According to LDA+SOC, VRuSi (No. 216) has a computed VBM–CBM gap of 0.00 eV.
At the revPBE level, BeCdSSe (No. 156) shows a computed VBM–CBM gap of 1.21 eV.
According to HSE06@PBE, KYS₂ (No. 166) has a computed VBM–CBM gap of 3.37 eV. Experiment gives KYS2 (R-3m) a band gap of 4.01 eV (doped, band edge in photoluminescence excitation).
At the WC level, TiRu₂Ta (No. 123) shows a computed VBM–CBM gap of 0.00 eV.
At the r2SCAN level, ZnPt (P-6m2) (on the lattice of LiPt) shows a computed VBM–CBM gap of 0.00 eV.
According to GW (G0W0 from PBE), gallium phosphide (GaP) (cell parameters taken from AlP) has a computed VBM–CBM gap of 2.08 eV. When unstrained GaP (sphalerite, F-43m) is measured, the band gap is 2.24 eV (298 K).
At the MS2 level, B3 beryllium sulfide (+3% uniaxial deformation along [111], cell otherwise fixed) shows a computed VBM–CBM gap of 3.61 eV. Measurements on unstrained BeS (F-43m) find a band gap of 5.5 eV.
At the PBEsol level, rock-salt calcium sulfide shows a computed VBM–CBM gap of 2.16 eV. Experimentally, CaS (Fm-3m) has a band gap of 4.41 eV.